PbYbS2 (R-3m)
functional: r²SCAN
calculated electronic band gap: 0.3 eV

Cu1 F1 Pb1 Se1 (P4/nmm, #129)
functional: DD-r2SCANH with spin-orbit coupling
calculated electronic band gap: 1.4 eV

ordered Mg0.8Cd0.2Te (I-4m2, #119)
functional: HSE
calculated electronic band gap: 2.8 eV

Na2TiO3 (C2/m)
functional: HSE
calculated electronic band gap: 5.0 eV

Cs2 Li1 O4 V1 (Cmc21, #36)
functional: GGA-PBE
calculated electronic band gap: 3.9 eV
experimental value: band gap = 3.7 eV (orthorhombic Cmc21, powder, UV-vis-NIR diffuse reflectance)

Cs1 Cu2 I3 (Cmcm, #63)
functional: r2SCANh
calculated electronic band gap: 3.1 eV

Ba3 Bi1 Br3 O3 (Pnma, #62)
functional: HSE
calculated electronic band gap: 5.0 eV

Ruddlesden-Popper Sr3Cr2O7 (I4/mmm, #139)
functional: r2SCAN+U
calculated electronic band gap: 0.2 eV

Ag3 Ni1 O5 Sb1 (C2/m, #12)
functional: r²SCAN
calculated electronic band gap: 0.0 eV

N1 Na1 Zn1 (Pmn21, #31)
functional: r2SCANh
calculated electronic band gap: 0.2 eV

As2 Li2 Sr1 (I4/mmm, #139)
functional: HSE
calculated electronic band gap: 0.2 eV

Au1 Na3 Pb4 (Pmmn, #59)
functional: HSE
calculated electronic band gap: 0.0 eV

Be2 Ni1 S3 (P42/mmc, #131)
functional: HSE
calculated electronic band gap: 2.5 eV

B1 Ca1 H5 (Pmn21, #31)
functional: r²SCAN
calculated electronic band gap: 3.5 eV

Rb2O2 (P42/mnm)
functional: r²SCAN
calculated electronic band gap: 1.4 eV

lead zinc tungstate (Cm, #8)
functional: an optimally tuned hybrid with spin-orbit coupling
calculated electronic band gap: 3.6 eV